Simulation summary

At the DFT-PBEsol level, trigonal BiTa$_{2}$K$_{3}$O$_{9}$ (P$\bar{3}$m1) shows a formation energy of -2.21 eV atom⁻¹.
According to hybrid DFT (HSE06), double perovskite NbAlSr$_{2}$O$_{6}$ ((111) plane strained biaxially by +3%) has a computed band-gap energy of 4.32 eV.
According to DFT (r2SCAN), rhombohedral Ga$_{2}$PdY (R$\bar{3}$m) has a volume per atom of 19.3 Å3/atom.
According to DFT-PBEsol, cubic ZnMnIn$_{2}$F$_{6}$ (Fm$\bar{3}$m) ((110) plane strained biaxially by +2%) has a maximum atom-resolved spin moment of 4.330 μB, a strain energy E$_{s}$ of 3.399 meV/atom and a mean biaxial stress (tension positive) of 1.862 GPa.
According to OFR2, hexagonal Co$_{6}$SiGe$_{2}$ (P$\bar{6}$2m) has a D(E) averaged from about 0.2 eV below to about 0.2 eV above E$_{F}$ of 1.106 states/eV per atom, a spin polarisation near the Fermi level of -62.45 % and a maximum atom-resolved spin moment of 1.052 μB.
At the DFT-PBEsol level, monoclinic Ga$_{4}$PNAs$_{2}$ (Pm) shows a largest normal-mode wavenumber at the simulation cell's Brillouin-zone center of 549.1 cm-1 and a mixing enthalpy with respect to Pmc21 Ga$_{2}$NAs and Pmc21 Ga$_{2}$PAs of 49.53 meV/atom.
According to DFT-PBEsol, rhombohedral AlNb$_{2}$N (R$\bar{3}$m) has a bulk modulus of 180 GPa.
According to HSE06+BSE, LiAlSe2 (lithium aluminum diselenide) (I-42d, tetragonal) has a RI at 589 nm (incl. excitons) of 2.424.
At the r²SCAN+rVV10 level, trigonal Sn$_{2}$Hf$_{3}$S$_{5}$Se$_{5}$ (P3m1) shows a volume per atom of 24.2 Å3/atom.
At the DFT-PBEsol level, BaCo2SbAs (I4mm) shows a ρ$_{calc}$ of 7.350 g/cm3, a ⟨d$_{NN}$⟩ of 2.529 Å, a lattice parameter a of 3.892 Å, a unit-cell edge length c of 13.48 Å and a mean distance d$_{avg}$ of the 8 nearest atoms from the Co site of 2.568 Å.
According to DFT (r2SCAN), monoclinic Al$_{2}$GaInN$_{4}$ (C2/m) has a shortest bond length from Ga to its first coordination sphere of 2.150 Å and a maximum first-shell Ga–neighbour separation r$_{max}$ of 2.164 Å.
According to MACE-MPA-0 (machine-learned potential), cubic AlPtMoW (F$\bar{4}$3m) (same cell size and shape as WMoNiAl) (remark: without LO-TO splitting) has a maximum zone-center phonon frequency (no LO-TO splitting) of 338 cm-1.
At the DFT (r2SCAN) level, orthorhombic AlIrCoTi (Pmmm) shows a magnetization M of 0.25 μB per atom.
Experiment gives unstrained AgGaO2 (Pna21) a volume of 13.59 Å³/atom (293 K, diffraction). According to BEEF-vdW, alpha-AgGaO2 (R-3m) (-3% uniaxial strain along [1-100]) has a volume per atom of 12.5 Å3/atom.
At the optB88-vdW level, tetragonal Ag$_{4}$Cu$_{4}$Ge (I4/mmm) (remark: doubtful: it includes the strain energy of another functional's geometry) shows a formation energy of 0.12 eV atom⁻¹.
At the DFT (LDA) level, rhombohedral CdNSe$_{3}$ (R$\bar{3}$) shows a D(E) averaged from about 0.2 eV below to about 0.2 eV above E$_{F}$ of 0.182 states/eV per atom.
In the lab, ZnGeN2 (Pna21) shows a volume of 11.40 Å³/atom (diffraction). According to WC, ZnGeN2 (I-42d) has a volume per atom of 11.5 Å3/atom.
According to hybrid DFT (HSE06), rhombohedral Sc$_{2}$SeP (R3m) has a D(E) averaged from about 0.2 eV below to about 0.2 eV above E$_{F}$ of 0.415 states/eV per atom and an average Fermi velocity of 4.378 10⁵ m/s.
At the PET-OMat-S (machine-learned potential) level, TaPt (R-3m) shows a volume per atom of 16.7 Å3/atom.
According to DFT (r2SCAN), rhombohedral MoCu$_{2}$Br$_{6}$ (R$\bar{3}$) (+2.4% (0001) biaxial strain, out-of-plane dimension fixed) has a D(E) averaged from about 0.2 eV below to about 0.2 eV above E$_{F}$ of 0.619 states/eV per atom, a spin polarisation near the Fermi level of 98.94 % and a maximum atom-resolved spin moment of 2.013 μB.
According to DFT-PBEsol, orthorhombic Zn$_{3}$Cd$_{2}$S$_{2}$Se$_{3}$ (Imm2) (-1.5% strain applied along the [010] axis) (remark: doubtful) has a mean clamped-ion dielectric constant of 7.178 and a n$_{avg}$ (long-wavelength limit, mean over directions) of 2.679.
At the PBEsol+SOC level, Hf3TiP4 (P3m1) shows a D(E) averaged from about 0.2 eV below to about 0.2 eV above E$_{F}$ of 0.287 states/eV per atom.
At the rVV10 level, orthorhombic MoZrS$_{4}$ (Pmmn) (+3.6% axial strain along [100] at fixed cross-section) shows a computed band-gap energy of 0.00 eV.
At the hybrid DFT (HSE06) level, monoclinic ZnGePAs (Cc) shows a ρ$_{calc}$ of 4.733 g/cm3, a ⟨d$_{NN}$⟩ of 2.372 Å, a lattice parameter a of 7.901 Å, a unit-cell edge length b of 7.902 Å, a unit-cell edge length c of 6.736 Å and a lattice angle β of the conventional cell of 125.5 degrees.
At the DFT (r2SCAN) level, HfSn3O8 (P-4m2) (-1.5% uniaxial strain along [001], other dimensions held) shows a ⟨d$_{NN}$⟩ of 2.046 Å, a shortest bond length from Hf to its first coordination sphere of 2.058 Å and a maximum first-shell Hf–neighbour separation r$_{max}$ of 2.124 Å.
According to DFT-PBEsol, Bi2O2Te (I4/mmm) (+1.6% biaxial strain in the (110) plane, other dimensions held) has a min. optical phonon freq. at Γ (imag. as negative) of 31.17 cm-1.
According to DFT-PBEsol, NbGa3 (I4/mmm) (+0.8% uniaxial strain along [001]) has a min. optical phonon freq. at Γ (imag. as negative) of 84.90 cm-1, a basal-plane resistivity due to electron-phonon scattering at 300 K of 24.89 μΩ cm, a c-axis ρ$_{e}$-ph at 300 K of 24.17 μΩ cm, a λ$_{ep}$ of 0.127 and a mean free path of electrons at 300 K of 24.82 nm.
Experiment gives SeOF2 (Pca21) at ambient pressure a volume of 16.44 Å³/atom (diffraction). At the r²SCAN+D3(BJ) level, monoclinic SeOF$_{2}$ (P2$_{1}$/m) (P = 4 GPa) shows a volume per atom of 13.2 Å3/atom.
At the hybrid DFT (HSE06) level, orthorhombic Al$_{2}$BiLaO$_{6}$ (Imm2) (+1.5% strain applied along the [100] axis) shows a maximum first-shell Bi–neighbour separation r$_{max}$ of 3.058 Å and an avg. transverse strain ε$_{T}$ of -0.255 %.
At the hybrid DFT (HSE06) level, orthorhombic Al$_{3}$AgTi$_{2}$ (Cmmm) shows a min. optical phonon freq. at Γ (imag. as negative) of 114.3 cm-1.
At the DFT (r2SCAN) level, tetragonal MnBaP (P4/nmm) (remark: doubtful) shows a formation energy of -0.77 eV atom⁻¹.
According to DFT-PBEsol, monoclinic CoTa$_{5}$ (C2/m) has a Debye temperature Θ$_{D}$ from the average sound velocity of 286.3 K.